{"formula": "zinc-blende indium(III) phosphide", "xc": "PBEsol", "remark": "without LO-TO splitting", "top zone-centre optical mode [cm⁻¹]": 296, "measured": "highest zone-centre phonon = 306.9 cm⁻¹ (zinc blende (B3), confocal micro-Raman)"}
{"formula": "ordered Hf0.25Ti0.75S2", "sg": "P-4m2, tetragonal", "xc": "GFN1-xTB (tight binding)", "remark": "without LO-TO splitting", "top zone-centre optical mode [cm⁻¹]": 359}
{"formula": "MgGeSi2N4", "sg": "I-4", "xc": "PET-OMat-S (machine-learned potential)", "remark": "without LO-TO splitting", "top zone-centre optical mode [cm⁻¹]": 870}
{"formula": "lanthanum pyrosilicate (La2Si2O7)", "sg": "P2_1/m, monoclinic", "xc": "r2SCAN", "remark": "without LO-TO splitting", "top zone-centre optical mode [cm⁻¹]": 1026}
{"formula": "Ge3Si", "sg": "P-4m2", "case": "+2% uniaxial strain along [001]", "xc": "PBEsol", "remark": "without LO-TO splitting", "top zone-centre optical mode [cm⁻¹]": 393}
{"formula": "infinite-layer CaCuO2", "xc": "MACE-MPA-0 (machine-learned potential)", "remark": "without LO-TO splitting", "top zone-centre optical mode [cm⁻¹]": 565, "measured": "CaCuO2 (infinite-layer, P4/mmm): highest zone-centre phonon = 573 cm⁻¹ (film, 300 K, infrared reflectivity)"}
{"formula": "TaMoC2", "sg": "P-3m1, trigonal", "xc": "PBE", "remark": "without LO-TO splitting", "top zone-centre optical mode [cm⁻¹]": 647}
{"formula": "InGa2As2Sb", "sg": "I-4m2, tetragonal", "case": "[110]–[001] shear strain: +2.4%", "xc": "PET-OMat-S (machine-learned potential)", "remark": "without LO-TO splitting", "top zone-centre optical mode [cm⁻¹]": 226}
{"formula": "germanium(II) sulfide (GeS)", "case": "two-dimensional structure, isotropic in-plane strain of +1%", "xc": "MS2", "remark": "without LO-TO splitting", "top zone-centre optical mode [cm⁻¹]": 360}
{"formula": "zinc silicon nitride (ZnSiN2)", "sg": "R3m, rhombohedral", "case": "(0001) plane strained biaxially by -1.6%", "xc": "PBEsol", "remark": "without LO-TO splitting", "top zone-centre optical mode [cm⁻¹]": 1019}
{"formula": "Ti2Ag", "sg": "I4/mmm, tetragonal", "xc": "EAM (force field)", "remark": "without LO-TO splitting", "top zone-centre optical mode [cm⁻¹]": 242}
{"formula": "L12 Pd3Au", "sg": "Pm-3m, cubic", "case": "(110) plane strained biaxially by +2%", "xc": "PBE", "remark": "without LO-TO splitting", "top zone-centre optical mode [cm⁻¹]": 187}
{"formula": "LaYNb2O8", "sg": "C2, monoclinic", "xc": "MACE-MPA-0 (machine-learned potential)", "remark": "without LO-TO splitting", "top zone-centre optical mode [cm⁻¹]": 767}
{"formula": "InGa2N3", "sg": "I-4m2, tetragonal", "case": "(001) plane strained biaxially by +2%", "xc": "GFN1-xTB (tight binding)", "remark": "without LO-TO splitting", "top zone-centre optical mode [cm⁻¹]": 458}
{"formula": "B2 MgSc", "sg": "Pm-3m", "xc": "PBEsol", "remark": "without LO-TO splitting", "top zone-centre optical mode [cm⁻¹]": 267}
{"formula": "2H-carborundum", "xc": "PBEsol", "remark": "without LO-TO splitting", "top zone-centre optical mode [cm⁻¹]": 824, "measured": "SiC (3-layer polytype, F-43m): highest zone-centre phonon = 795 cm⁻¹ (Raman)"}
{"formula": "tantalum(V) oxide (Ta2O5)", "sg": "Pmmn, orthorhombic", "xc": "PBE", "remark": "without LO-TO splitting", "top zone-centre optical mode [cm⁻¹]": 973}
{"formula": "aluminium thiophosphate (AlPS4)", "sg": "I222, orthorhombic", "case": "(001) plane strained biaxially by +2.4%", "xc": "rev-vdW-DF2", "remark": "without LO-TO splitting", "top zone-centre optical mode [cm⁻¹]": 552}
{"formula": "β-trisilicon tetranitride", "case": "P63/m starting geometry", "xc": "PBEsol", "remark": "without LO-TO splitting", "top zone-centre optical mode [cm⁻¹]": 1040, "measured": "highest zone-centre phonon = 1047 cm⁻¹ (Raman)"}
{"formula": "ordered Sc0.75Al0.25N", "sg": "C2/m, monoclinic", "case": "[100]–[010] shear strain: +6.75%", "xc": "MACE-MPA-0 (machine-learned potential)", "remark": "without LO-TO splitting", "top zone-centre optical mode [cm⁻¹]": 663}
{"formula": "rutile-type vanadium difluoride", "case": "(001) plane strained biaxially by -0.5%", "xc": "PBE", "remark": "without LO-TO splitting", "top zone-centre optical mode [cm⁻¹]": 461}
{"formula": "ordered Sn0.3Ge0.4Si0.3", "sg": "Cm, monoclinic", "xc": "MACE-MPA-0 (machine-learned potential)", "remark": "without LO-TO splitting", "top zone-centre optical mode [cm⁻¹]": 368}
{"formula": "cubic antiperovskite Ba3NAs", "case": "ε_[111] = +1%, uniaxial", "xc": "PBEsol", "remark": "without LO-TO splitting", "top zone-centre optical mode [cm⁻¹]": 119}
{"formula": "indium(II) sulfide (InS)", "sg": "P6_3mc, hexagonal", "xc": "PBE+D3(BJ)", "remark": "without LO-TO splitting", "top zone-centre optical mode [cm⁻¹]": 288, "measured": "InS (Pnnm): highest zone-centre phonon = 317.6 cm⁻¹ (single crystal, 300 K, Raman scattering)"}